{"formula": "Ga2GeTe", "sg": "I-42d", "xc": "AMSET (on HSE06's bands)", "electron mobility in the photodiode [cm² V⁻¹ s⁻¹]": 6275.5, "μ_p in the photodiode [cm² V⁻¹ s⁻¹]": 295.8}
{"formula": "NdAl2Ge2", "sg": "P-3m1, No. 164", "lab value": "volume = 21.57 Å³/atom (diffraction)", "xc": "vdW-DF-cx", "average volume per atom [Å^3/atom]": 21.4}
{"formula": "Sr2FeMoO6", "sg": "I4/m", "lab value": "saturation magnetisation = 0.339 T (tetragonal double perovskite, low temperature)", "xc": "r2SCAN+U", "maximum magnetic moment on an individual atom [μ_B]": 3.95, "magnetic polarization J [T]": 0.38, "spin polarization ratio at the Fermi energy (absolute value) [%]": 100, "ferromagnetic stabilization energy relative to the lowest competing magnetic order [meV per magnetic atom]": 10}
{"formula": "Fe4CoSn", "sg": "P4/mmm, No. 123", "case": "(001)-oriented surface", "xc": "r²SCAN", "workfunction [eV]": 4.48}